DFT results

PET-OMat-S (machine-learned potential) run on Lu in #194 finished: bulk elastic modulus = 39 GPa [experimental value: bulk modulus 47.6 GPa (hcp, 300 K)]
PBE run on wurtzite AlN finished: lowest optical-branch frequency at the BZ center (negative for an imaginary mode) = 237.0 cm^-1
PBEsol run on InGaO3 II, external pressure of 3 GPa finished: V/N = 11.4 Å3/atom [experimental value: InGaO3 (P63/mmc) at ambient pressure: volume 11.42 Å³/atom (diffraction)]
LDA run on Nb2HfCN2 in #139 finished: mean density of states in a window of roughly ±0.2 eV centred on EF = 0.391 states/eV per atom